GdYO3 (space group #156) | PBE0 | largest on-site spin moment: 6.840 μB
EuRhIn (space group #62) | PBE+U | largest on-site spin moment: 6.730 μB
double perovskite strontium nickel molybdate (space group #87) | r2SCAN+rVV10 | largest on-site spin moment: 1.671 μB [measured: ordered moment 1.88 μB (for Ni, at 20 K, by neutron diffraction, on a powder)]
Na4RuIrO6 (space group #5), +1.5% uniaxial strain along [100] | PBEsol | largest on-site spin moment: 1.498 μB | energy relative to the unstrained structure: 1.147 meV/atom | uniaxial stress σ (positive in tension): 2.371 GPa